PBE+D3(BJ) gives hexagonal SbVSe4 (space group P6_3/mmc, no. 194) an a-axis length of 3.536 angstrom, a lattice constant c of 24.41 angstrom, a D_calc of 6.141 g/cc and an average distance from each atom to its closest neighbor of 2.654 angstrom.
rev-vdW-DF2 gives Ge2SbAlTe5 (space group P3m1) (+1% biaxial strain in the (0001) plane) an a-axis length of 4.225 angstrom, a lattice constant c of 16.70 angstrom, a D_calc of 5.995 g/cc, an average distance from each atom to its closest neighbor of 2.920 angstrom, a minimum first-shell distance around Te of 2.803 angstrom and a longest center-to-vertex distance in the Te coordination polyhedron of 3.241 angstrom.
DFT (PBEsol) gives cubic Tl4Ag (space group Im-3m, no. 229) (pressurized to 2 GPa) an a-axis length of 6.560 angstrom, a D_calc of 10.89 g/cc, an average distance from each atom to its closest neighbor of 2.840 angstrom and a mean bond length between the Ag site and its 8 nearest neighbours of 2.840 angstrom.
DFT (PBE) predicts that monoclinic GeSiCSn (space group Cm, no. 8) ((001) in-plane biaxial strain of +1.5%) has an a-axis length of 13.72 angstrom, a lattice parameter b of 3.860 angstrom, a lattice constant c of 6.494 angstrom, a D_calc of 5.019 g/cc, an average distance from each atom to its closest neighbor of 2.135 angstrom and a minimum first-shell distance around Si of 1.920 angstrom.
DFT (PBEsol) gives TlGaPAs (space group P3m1) (-1% uniaxial strain along [0001]) an a-axis length of 4.105 angstrom, a lattice constant c of 6.766 angstrom, a D_calc of 6.392 g/cc, an average distance from each atom to its closest neighbor of 2.480 angstrom, a minimum first-shell distance around P of 2.459 angstrom and a longest center-to-vertex distance in the P coordination polyhedron of 2.577 angstrom.
DFT (PBE) predicts that tetragonal ordered ZnS0.5Se0.5 (space group P-4m2, no. 115) ((110) in-plane biaxial strain of +1.5%) has an a-axis length of 3.951 angstrom, a lattice constant c of 5.672 angstrom, a D_calc of 4.537 g/cc, an average distance from each atom to its closest neighbor of 2.411 angstrom, a minimum first-shell distance around Se of 2.475 angstrom and a longest center-to-vertex distance in the Se coordination polyhedron of 2.475 angstrom.
DFT-LDA predicts that rhombohedral vanadium(III) oxyfluoride (space group R-3, no. 148) has an a-axis length of 8.904 angstrom, a lattice constant c of 8.042 angstrom, a D_calc of 4.652 g/cc, an average distance from each atom to its closest neighbor of 1.942 angstrom and a closest interatomic contact involving vanadium of 1.935 angstrom. In experiments on VOF (rutile, P42/mnm), the density is 4.41 g/cm³ (X-ray density, X-ray cell).
DFT (PBEsol) gives rhombohedral Nb3ZrC4 (space group R-3m, no. 166) ((0001) in-plane biaxial strain of -1%) an a-axis length of 3.147 angstrom, a lattice constant c of 31.42 angstrom, a D_calc of 7.725 g/cc, an average distance from each atom to its closest neighbor of 2.230 angstrom, a minimum first-shell distance around Nb of 2.220 angstrom and a longest center-to-vertex distance in the Nb coordination polyhedron of 2.224 angstrom.
DFT (PBEsol) gives Sc4N3F3 (space group C2) (+2% uniaxial strain along [100]) an a-axis length of 10.34 angstrom, a lattice parameter b of 4.997 angstrom, a lattice constant c of 5.646 angstrom, a D_calc of 3.655 g/cc, an average distance from each atom to its closest neighbor of 2.078 angstrom and a minimum first-shell distance around N of 2.045 angstrom.
DFT (PBEsol) gives orthorhombic ordered In0.5Al0.5As0.25Sb0.75 (space group Pmm2, no. 25) ((100) in-plane biaxial strain of +0.8%) an a-axis length of 4.381 angstrom, a lattice parameter b of 4.461 angstrom, a lattice constant c of 12.46 angstrom, a D_calc of 4.934 g/cc, an average distance from each atom to its closest neighbor of 2.659 angstrom and a minimum first-shell distance around In of 2.684 angstrom.
DFT (PBEsol) gives cubic perovskite lead metastannate (pressurized to 9 GPa) an a-axis length of 4.009 angstrom, a D_calc of 9.636 g/cc, an average distance from each atom to its closest neighbor of 2.171 angstrom, a minimum first-shell distance around Sn of 2.005 angstrom, a longest center-to-vertex distance in the Sn coordination polyhedron of 2.005 angstrom and a volumetric strain of -4.793 %. Experimentally, PbSnO3 (phase not stated) at ambient pressure has a density of 8.1 g/cm³.
PBE+D3(BJ) predicts that monoclinic WReS4 (space group Pm, no. 6) (uniaxial strain ε = +3% along [100]) has an a-axis length of 5.618 angstrom, a lattice parameter b of 3.107 angstrom, a lattice constant c of 6.254 angstrom, a D_calc of 7.924 g/cc, an average distance from each atom to its closest neighbor of 2.394 angstrom and a minimum first-shell distance around Re of 2.382 angstrom.
r2SCAN meta-GGA gives monoclinic Zr2HfN3 (space group C2/m, no. 12) (uniaxial strain ε = -2% along [001]) an a-axis length of 14.09 angstrom, a lattice parameter b of 3.249 angstrom, a lattice constant c of 6.334 angstrom, a D_calc of 9.472 g/cc, an average distance from each atom to its closest neighbor of 2.249 angstrom and a minimum first-shell distance around Zr of 2.255 angstrom.
DFT (PBE) predicts that monoclinic ordered PdTeSe0.5S0.5 (space group Pm, no. 6) has an a-axis length of 4.960 angstrom, a lattice parameter b of 3.911 angstrom, a lattice constant c of 6.769 angstrom, a D_calc of 7.321 g/cc, an average distance from each atom to its closest neighbor of 2.571 angstrom and an interaxial angle β in the conventional cell of 90.07 deg.
PBE+U gives monoclinic FeRhMg3O6 (space group C2/c, no. 15) an a-axis length of 8.284 angstrom, a lattice parameter b of 8.806 angstrom, a lattice constant c of 6.836 angstrom and an interaxial angle β in the conventional cell of 95.50 deg.
PBE+D3(BJ) gives trigonal ordered Sn0.8Ge0.2SSe (space group P3m1, no. 156) (uniaxial strain ε = -2% along [11-20]) an a-axis length of 3.704 angstrom, a lattice constant c of 29.61 angstrom, a D_calc of 5.269 g/cc, an average distance from each atom to its closest neighbor of 2.603 angstrom, a minimum first-shell distance around Ge of 2.485 angstrom and a longest center-to-vertex distance in the Ge coordination polyhedron of 2.540 angstrom.
DFT (PBEsol) predicts that tetragonal Mg14LiSbO16 (space group P4/mmm, no. 123) ((110) in-plane biaxial strain of -1.5%) has an a-axis length of 8.523 angstrom, a lattice constant c of 4.218 angstrom, a D_calc of 3.930 g/cc, an average distance from each atom to its closest neighbor of 2.049 angstrom, a minimum first-shell distance around Sb of 2.109 angstrom and a longest center-to-vertex distance in the Sb coordination polyhedron of 2.235 angstrom.
DFT (PBEsol) predicts that monoclinic ordered Ge1.5Si1.5N4 (space group Pm, no. 6) (uniaxial strain ε = -2.25% along [010]) has an a-axis length of 7.853 angstrom, a lattice parameter b of 2.925 angstrom, a lattice constant c of 7.875 angstrom, a D_calc of 4.378 g/cc, an average distance from each atom to its closest neighbor of 1.755 angstrom and a minimum first-shell distance around Si of 1.723 angstrom.
DFT (PBEsol) predicts that tetragonal ordered K0.5Na0.5TaO3 (space group P4/mmm, no. 123) has an a-axis length of 3.965 angstrom, a lattice constant c of 7.928 angstrom, a D_calc of 6.926 g/cc and an average distance from each atom to its closest neighbor of 2.141 angstrom.
DFT-LDA gives Cd6Se5Te (space group Cm) (-1.6% biaxial strain in the (100) plane) an a-axis length of 22.76 angstrom, a lattice parameter b of 4.241 angstrom, a lattice constant c of 6.927 angstrom, a D_calc of 5.945 g/cc, an average distance from each atom to its closest neighbor of 2.609 angstrom and a minimum first-shell distance around Te of 2.731 angstrom.
DFT (PBEsol) gives Zn4VN4 (space group P-43m) an a-axis length of 4.695 angstrom, a D_calc of 5.914 g/cc, an average distance from each atom to its closest neighbor of 1.994 angstrom, a minimum first-shell distance around Zn of 2.075 angstrom and a longest center-to-vertex distance in the Zn coordination polyhedron of 2.347 angstrom.
DFT (PBE) gives rhombohedral LiSbTe2 (space group R-3m, no. 166) ((0001) in-plane biaxial strain of -1%) an a-axis length of 4.298 angstrom, a lattice constant c of 21.32 angstrom, a D_calc of 5.609 g/cc, an average distance from each atom to its closest neighbor of 3.035 angstrom, a minimum first-shell distance around Sb of 3.087 angstrom and a longest center-to-vertex distance in the Sb coordination polyhedron of 3.087 angstrom.
DFT (PBE) gives rutile VO2 (space group P42/mnm) (spins ferromagnetic) an a-axis length of 4.589 angstrom, a lattice constant c of 2.843 angstrom, a D_calc of 4.601 g/cc and an average distance from each atom to its closest neighbor of 1.925 angstrom. In experiments on VO2 (C4 (rutile type), P42/mnm), the density is 4.65 g/cm³. In experiments on VO2 (rutile, P42/mnm), a = 4.54 Å (X-ray diffraction).
DFT (PBEsol) gives orthorhombic ZrFe2SrO6 (space group Imm2, no. 44) ((001) in-plane biaxial strain of +1%) an a-axis length of 5.477 angstrom, a lattice parameter b of 7.560 angstrom, a lattice constant c of 5.256 angstrom, a D_calc of 5.898 g/cc, an average distance from each atom to its closest neighbor of 1.988 angstrom and a minimum first-shell distance around Fe of 1.873 angstrom.
DFT (PBE) gives hexagonal yttrium scandate (space group P6_3/mmc, no. 194) (uniaxial strain ε = +0.8% along [1-100]) an a-axis length of 3.601 angstrom, a lattice constant c of 12.36 angstrom, a D_calc of 4.376 g/cc, an average distance from each atom to its closest neighbor of 2.119 angstrom, a minimum first-shell distance around O of 2.071 angstrom and a longest center-to-vertex distance in the O coordination polyhedron of 2.316 angstrom. As measured, unstrained YScO3 (perovskite, Pnma) has a density of 4.931 g/cm³ (from unit-cell volume).
DFT (PBE) gives rhombohedral ordered Ge0.25Si0.75 (space group R3m, no. 160) ((0001) in-plane biaxial strain of +3%) an a-axis length of 4.037 angstrom, a lattice constant c of 18.98 angstrom, a D_calc of 2.916 g/cc, an average distance from each atom to its closest neighbor of 2.404 angstrom, a minimum first-shell distance around Si of 2.370 angstrom and a longest center-to-vertex distance in the Si coordination polyhedron of 2.461 angstrom.
DFT (PBE) predicts that orthorhombic InHfBaSi2 (space group Cmmm, no. 65) (pressurized to 1.5 GPa) has an a-axis length of 10.82 angstrom, a lattice parameter b of 11.41 angstrom, a lattice constant c of 3.869 angstrom, a D_calc of 6.766 g/cc, an average distance from each atom to its closest neighbor of 2.759 angstrom and a minimum first-shell distance around Si of 2.343 angstrom.
DFT (PBEsol) predicts that sylvanite (AgAuTe4) has an a-axis length of 8.844 angstrom, a lattice parameter b of 4.356 angstrom, a lattice constant c of 10.09 angstrom, a D_calc of 8.428 g/cc, an average distance from each atom to its closest neighbor of 2.702 angstrom and an interaxial angle β in the conventional cell of 124.3 deg. In the lab, AgAuTe4 (P2/c) shows b = 4.478 Å (X-ray structure refinement, on the paper's own axes) and a density of 8.16 g/cm³ (sylvanite).
DFT (PBEsol) gives In2GaP3 (space group I-4m2) (-1% biaxial strain in the (110) plane) an a-axis length of 4.047 angstrom, a lattice constant c of 17.09 angstrom, a D_calc of 4.657 g/cc, an average distance from each atom to its closest neighbor of 2.452 angstrom, a minimum first-shell distance around Ga of 2.388 angstrom and a longest center-to-vertex distance in the Ga coordination polyhedron of 2.388 angstrom.
PBE+U predicts that monoclinic VSr2P2O9 (space group Cc, no. 9) has an a-axis length of 7.446 angstrom, a lattice parameter b of 16.01 angstrom, a lattice constant c of 6.843 angstrom and an interaxial angle β in the conventional cell of 120.9 deg.
PBE+D3(BJ) predicts that rhombohedral antimony triiodide (pressurized to 8 GPa) has an a-axis length of 6.824 angstrom, a lattice constant c of 18.64 angstrom, a D_calc of 6.660 g/cc, an average distance from each atom to its closest neighbor of 2.929 angstrom, a minimum first-shell distance around I of 2.929 angstrom and a longest center-to-vertex distance in the I coordination polyhedron of 2.938 angstrom. Experimentally, SbI3 (BiI3 type, R-3) at ambient pressure has a = 7.48 Å. Experimentally, SbI3 (R-3) at ambient pressure has a density of 4.85 g/cm³ (299 K).
DFT (PBE) gives cubic Laves phase Pd2Ca an a-axis length of 7.741 angstrom, a D_calc of 7.245 g/cc, an average distance from each atom to its closest neighbor of 2.894 angstrom, a minimum first-shell distance around Ca of 3.209 angstrom and a longest center-to-vertex distance in the Ca coordination polyhedron of 3.352 angstrom. In experiments on it, a = 7.652 Å (powder X-ray diffraction).